DFT results

crystal  symmetry  case  functional  remark  result  experiment
IrCuAl2  Cmme  Zn on the Al site (ZnAl) (14-fold site), 1 in 24  DFT-r2SCAN  doubtful  substitution energy 0.5 eV  -
ZrCuGa(100) slab  Pnma  12.9 Å film  PET-OMat-S (machine-learned potential)  -  specific surface energy 1.9 J m-2  -
Ta4Nb4Cr12Co3Ni  C2/m  -  SevenNet-l3i5 (machine-learned potential)  -  formation energy from the elements -0.2 eV per atom  -
Mg2Cd3S4Te  R3m  -  DFT-PBEsol  without LO-TO splitting  maximum zone-center phonon frequency (no LO-TO splitting) 375 cm^-1  -
TiNbSi4  F222  (110) surface, 4.1 Å film  DFT-r2SCAN  doubtful: it includes the strain energy of another functional's geometry  specific surface energy 2.0 J m-2  -
Pb3SnS4  P21/m  (010) surface, 8.3 Å film  DFT-HSE06  -  calculated lowest direct bandgap 2.074 eV  -
LiAg2PSe4  I-42m  -  DFT-PBEsol  doubtful  average high-frequency dielectric constant 8.479; zero-frequency electronic refractive index (directional average) 2.912  -
Si  -  Fe substitutional (FeSi), 1 in 32  B1WC  -  calculated largest E_g near the Fermi energy 1.236 eV; calculated occupied-unoccupied gap 1.236 eV  undoped Si (diamond cubic, Fd-3m): band gap = 1.12 eV (300 K, absorptance spectroscopy with Tauc analysis)